Simulation summary

## tetragonal Al₂YLaO₆ [I4̄2m, no. 121], +0.8% uniaxial strain along [100]
HSE06@PBE results
calculated band gap: 5.48 eV

## monoclinic Au₂In₂O₃S₃ [C2, no. 5], +2% biaxial strain in the (100) plane, other dimensions held
DFT (PBEsol) results
mean nearest-neighbor separation: 2.092 Å
min. O–1NN distance: 2.086 Å
d_max from O to its first coordination shell: 2.256 Å

## GaB3N2P2 [Imm2], +0.8% biaxial strain in the (010) plane
DFT (LDA) results
ΔE vs. the undeformed cell: 1.753 meV/atom
average in-plane stress (σxx + σyy)/2 (tensile > 0): 2.541 GPa

## orthorhombic WSnO₅ [Pmn2₁, no. 31], -3.6% uniaxial strain along [001]
DFT (PBE) results
me*: 0.72 m₀

## trigonal NbSiC₂ [P3m1, no. 156]
DFT (r2SCAN) results
volume per atom: 12.2 Å³ per atom

## cubic AlLu₄LiS₈ [F4̄3m, no. 216]
optB88-vdW results
me*: 0.38 m₀

## orthorhombic In₆P₅As [C222, no. 21]
DFT (r2SCAN) results
calculated minimum direct band gap: 0.866 eV

## monoclinic ScLuSi₂O₇ [C2, no. 5], at 2 GPa
hybrid DFT (HSE06) results
remark: doubtful: the k-points may have missed a band edge, or a crossing of bands
calculated band gap: 6.74 eV

## tetragonal cupric oxide [P4₂/mmc, no. 131], -1% uniaxial strain along [100]
DFT (PBE) results
c: 5.175 Å
ρ_calc: 5.903 g/cc
mean nearest-neighbor separation: 1.956 Å
min. O–1NN distance: 1.954 Å
d_max from O to its first coordination shell: 1.963 Å
mean transverse strain ε_trans: 0.252 %
lab value: unstrained CuO (tenorite, C2/c): density 6.5 g/cm³

## orthorhombic TaTi [Cmmm, no. 65], -0.5% biaxial strain in the (010) plane
DFT (PBE) results
density of states at the Fermi level: 1.861 states/eV per atom
average vF: 3.409 10⁵ m/s
ΔE vs. the undeformed cell: 0.625 meV/atom
average in-plane stress (σxx + σyy)/2 (tensile > 0): -0.974 GPa

## marcasite-type osmium diphosphide, +0.8% uniaxial strain along [010]
DFT (PBE) results
calculated minimum direct band gap: 1.063 eV

## monoclinic VTaZrSi₆ [P2, no. 3], +0.75% uniaxial strain along [010]
DFT (r2SCAN) results
d_max from V to its first coordination shell: 2.844 Å
mean transverse strain ε_trans: -0.122 %

## orthorhombic Bi₈AuPd [C222, no. 21], -1% biaxial strain in the (100) plane
TPSS results
average DOS within approximately ±0.2 eV of the Fermi level: 0.588 states/eV per atom

## cubic BiTl [Pm3̄m, no. 221]
SevenNet-0 (machine-learned potential) results
volume per atom: 31.8 Å³ per atom

## monoclinic Ge₃Si₃N₈ [Pm, no. 6], -1% biaxial strain in the (010) plane
DFT (PBEsol) results
remark: doubtful
ΔE vs. the undeformed cell: 3.749 meV/atom

## Sn₂HfS₅Se, two-dimensional structure, +1.2% biaxial strain in its plane
DFT (PBEsol) results
CBM depth below vacuum: 5.63 eV

## trigonal AlMoTiC [P3̄m1, no. 164], +2% biaxial strain in the (0001) plane
DFT (PBEsol) results
wavenumber of the lowest-lying optical phonon at the Brillouin zone centre (negative if imaginary): 94.45 cm^-1

## orthorhombic In₃AsSb₂ [Imm2, no. 44]
PET-OMat-S (machine-learned potential) results
volume per atom: 34.1 Å³ per atom

## orthorhombic AlGa₂P₃ [Imm2, no. 44]
GFN1-xTB (tight binding) results
volume per atom: 22.1 Å³ per atom

## monoclinic ZnSnSeTe [Pm, no. 6]
DFT (LDA) results
bulk modulus B0: 21 GPa

## WOs2Al [Fm-3m]
PET-OMat-S (machine-learned potential) results
bulk modulus B0: 276 GPa

## tetragonal AlBa₂SbO₆ [P4/mmm, no. 123]
DFT (PBE) results
volume per atom: 13.4 Å³ per atom

## rhombohedral Zn₁₂MoW [R3̄m, no. 166], -4.5% biaxial strain in the (0001) plane, other dimensions held
PW91 results
magnetic moment per atom: 0.03 μB/atom

## NbP [I41md], +1.5% biaxial strain in the (100) plane
DFT (LDA) results
calculated band gap: 0.00 eV
lab value: unstrained NbP (I41md): band gap 0 eV (a metal, no gap)